DFT results

Calculations on the breakup of the free negative ion ZnHCl⁻ into ZnCl⁻ and H fragments with ωB97M-V//ωB97X-D3(BJ) (remark: not checked against measurements) yield a dissociation energy at 0 K of 1.52 eV.
With RPBE-D3//r2SCAN+rVV10, we obtain for CH4 adsorbed on OH-terminated amorphous InGaZnO4 (6.9 OH nm⁻²) (coverage 0.86 per nm², intact) (remark: not checked against measurements; one small patch, and a learned potential made the glass; the surface is metastable, as it has a lower form) an adsorption energy (negative if bound) of -0.34 eV.
With B3LYP-D4/C-PCM with no outer waters, we obtain for aqueous [Cu(C2H3N3)(H2O)5]²⁺ (octahedral, doublet, ligand bound by 1 ring N, protonated at ring N; ligand, in any protonation state: 1,2,3-triazole) a bond length from Cu to the ligand's ring N of 1.985 Å, a shortest bond length from Cu to water of 2.017 Å and a longest bond length from Cu to water of 2.315 Å.
Calculations on H at an interstitial site in amorphous In-Ga-Zn oxide (In:Ga:Zn = 1:3:2 at. ratio) (charge -1, as a hydroxyl whose O is bonded to Zn at 2.00 Å, Ga at 2.14 Å, In at 2.46 Å, with the next O 2.24 Å from H) with r²SCAN (remark: a learned potential made the glass; this method's wavenumbers just missed their lab check) yield a harmonic O-H stretch wavenumber of 3662 cm-1, a O-H bond length of 0.970 Å and a Bader charge of H of 0.59 e.
With r2SCAN+rVV10, we obtain for NH3 adsorbed on α-cristobalite SiO2(101) with 4.9 Cl per nm² (coverage 0.61 per nm², intact) a deformation energy of the surface of 0.03 eV, a deformation energy of the adsorbate of 0.00 eV, an interaction energy of the deformed adsorbate and surface of -0.32 eV, a nonlocal dispersion term of the adsorption energy of -0.12 eV, a zero-point energy change on adsorption of 0.06 eV and a highest harmonic wavenumber of the adsorbate of 3586 cm-1.
With PBEsol on rescaled r2SCAN geometries, we obtain for a free-standing wire, 1.47 nm across and running along [110], of Al (Fm-3m) (30 atoms per repeat) (remark: not checked against measurements) an excess energy over the bulk crystal (0 K) of 0.300 eV/atom and an excess energy per nominal surface area (0 K) of 1.09 J/m².
Calculations on one CO2 molecule in bridged organosilica glass (SiCOH) with 25% CH2 and 75% O bridges (simulated as Si32C16O48H32) (at one cell's bottleneck, in a ring of 7 Si and 7 O atoms, centred 2.45 Å from the nearest atom of the undisturbed glass, closest contact O to H 2.58 Å, at the transition state) with r2SCAN+rVV10 (remark: the glass is a bond-switching model) yield a harmonic wavenumber of the guest with the glass held still (7th highest mode) of 140 cm-1 and a harmonic wavenumber of the guest with the glass held still (8th highest mode) of 110 cm-1.
With r²SCAN, we obtain for LuNiC2 (Amm2) (remark: the lattice has imaginary phonons at 295 K in one or more functionals) a lattice constant a of 3.4606 Å, a lattice constant b of 4.4556 Å and a lattice constant c of 5.9227 Å. In experiments on it, a = 3.45, b = 4.479, c = 5.986 Å (295 K, powder X-ray diffraction, on the paper's own axes).
With r2SCAN+rVV10//rev-vdW-DF2, we obtain for SiClF2 adsorbed on Co/Si-terminated CoSi2(110) (remark: the same calculation in rev-vdW-DF2 missed its lab check) a formation energy (against HF(g), SiH4(g), HCl(g) and H2(g)) of -4.50 eV.
With r2SCAN+rVV10, we obtain for adsorbed NH on the Si0.5Ge0.5(100)-2×1 surface with singly H-terminated dimers (one H per dimer atom) (coverage 0.82 per nm², intact) (remark: one random arrangement of the alloy; at best metastable, as a reacted form is lower in r2SCAN+rVV10; a bond of the surface opens) a net Bader charge on the adsorbate of -1.30 e, a vacuum level shift on adsorption of 0.24 eV and a magnitude of the adsorbate's Hirshfeld spin moment of 0.00 μB.
With HSE06 ΔSCF, we obtain for a Si atom (bonded to 3 O at 1.62 to 1.63 Å and 1 Si at 2.50 Å; 1.3 Å from the defect's centre; 4.0 Å into the amorphous SiO2 from the interface) at an O vacancy (charge 0; 3.0 Å into the amorphous SiO2 from the interface) in a stack of non-crystalline SiO2 layer over a non-crystalline InGaZnO4 underlayer (remark: atoms' shifts narrowly missed their lab check; one small model of the interface; the frozen core made Si's shifts 12% too large in test molecules) a core-level Si 2p binding-energy shift (relative to the mean line inside the amorphous SiO2 without the defect) of -0.41 eV.
With r²SCAN, we obtain for an In atom (bonded to 5 O; to 6 O without the defect; 3.84 Å from the defect) at an O vacancy holding one H (charge -1; as H on metal; the missing O was bonded to 2 In and 2 Ga; nearest metals Ga at 1.8 Å, Ga at 2.2 Å, In at 2.3 Å, In at 2.3 Å and Ga at 3.4 Å) in amorphous 4:1:1 indium-gallium-zinc oxide (remark: not checked against measurements; a learned potential made the glass; the structure isn't a minimum in HSE06; it may ionize in a larger cell; metals trap two of the electrons, and in HSE06 such forms are almost never as stable as charge +1; without the cell's charged background, about 0.2 eV higher per unit of positive charge; with the core hole its sign may differ) an initial-state In 1s binding-energy shift (relative to its element's mean in the defect-free film) of 0.36 eV and an initial-state In 1s binding-energy shift (relative to the same atom without the defect) of 0.44 eV.